First-principles data

We ran DFT-HSE06 on Cu2InMg (space group Fm-3m, #225) and found that its near-Fermi-level density of states (DOS, window half-width ≈ 0.2 eV) is 0.175 states/eV per atom and its average Fermi velocity is 15.10 10⁵ m/s.
We ran HISS on CaMnSb2 (space group P4/nmm, #129) (remark: not the ground state) and found that its near-Fermi-level density of states (DOS, window half-width ≈ 0.2 eV) is 0.274 states/eV per atom, its degree of spin polarisation around EF is 11.61 % and its maximum site-projected spin moment is 4.404 Bohr magnetons.
When the (101) surface of YSc4Pd5 (space group P4/mmm) (13.0 Å film) is calculated with DFT-HSE06, the near-Fermi-level density of states (DOS, window half-width ≈ 0.2 eV) is 0.454 states/eV per atom.
We ran DFT-HSE06 on the (110) surface of In8Se (space group I4/mmm) (16.0 Å film) and found that its near-Fermi-level density of states (DOS, window half-width ≈ 0.2 eV) is 0.336 states/eV per atom.
When AuPSr (space group Immm, #71) is calculated with optB88-vdW, the near-Fermi-level density of states (DOS, window half-width ≈ 0.2 eV) is 0.074 states/eV per atom.
When CdPb2SSe2 (space group I4mm, #107) is calculated with WC, the near-Fermi-level density of states (DOS, window half-width ≈ 0.2 eV) is 0.074 states/eV per atom.
When the (010) surface of Ru5Pt2 (space group Immm) (9.5 Å film) is calculated with DFT-HSE06, the near-Fermi-level density of states (DOS, window half-width ≈ 0.2 eV) is 0.905 states/eV per atom.
We ran DFT-r2SCAN on the (100) surface of CoPtNi2 (space group I-4m2) (7.2 Å film) (remark: doubtful) and found that its near-Fermi-level density of states (DOS, window half-width ≈ 0.2 eV) is 0.992 states/eV per atom.
We ran DFT-r2SCAN on a (001) film of Ir2Ni (about 12 Å thick ({110} on the underlying cubic axes), with Pd for the outermost Ir) and found that its near-Fermi-level density of states (DOS, window half-width ≈ 0.2 eV) is 1.272 states/eV per atom.
When Mn3N2 (I4/mmm) is measured, the ordered moment is 3.4 μB (for Mn, 11 K, neutron powder diffraction). When eta-Mn3N2 is calculated with DFT-PBEsol (remark: not the ground state), the near-Fermi-level density of states (DOS, window half-width ≈ 0.2 eV) is 0.709 states/eV per atom, the degree of spin polarisation around EF is -30.12 % and the maximum site-projected spin moment is 2.446 Bohr magnetons.
When the (001) surface of Fe5Al6 (space group Immm) (5.9 Å film) is calculated with PBEsol+SOC, the near-Fermi-level density of states (DOS, window half-width ≈ 0.2 eV) is 0.740 states/eV per atom, the maximum site-projected spin moment is 2.074 Bohr magnetons and the max. abs. orbital moment on a single atom is 0.079 Bohr magnetons.
We ran r2SCAN+D3(BJ) on a two-dimensional (2D) nanosheet of Hf3Te8Ti (space group R-3m, #166) (3 layers thick) (remark: doubtful) and found that its near-Fermi-level density of states (DOS, window half-width ≈ 0.2 eV) is 0.206 states/eV per atom.
We ran DFT-HSE06 on the Al2ScSi(100) surface (space group I-4m2, #119) (5.8 Å thick layer) and found that its near-Fermi-level density of states (DOS, window half-width ≈ 0.2 eV) is 0.485 states/eV per atom.
We ran HISS+SOC on PtSi2Zr2 (space group P4/mbm, #127) and found that its near-Fermi-level density of states (DOS, window half-width ≈ 0.2 eV) is 0.345 states/eV per atom.
When a slab model of the (010) surface of Mo4Nb (thickness ≈ 9 Å, indexed as {110} in the underlying cubic cell, W substituted for the outermost Mo) is calculated with SG4, the near-Fermi-level density of states (DOS, window half-width ≈ 0.2 eV) is 0.766 states/eV per atom.
We ran SOGGA on the Au2In2La(100) surface (space group I4/mmm, #139) (8.7 Å thick layer) and found that its near-Fermi-level density of states (DOS, window half-width ≈ 0.2 eV) is 0.583 states/eV per atom.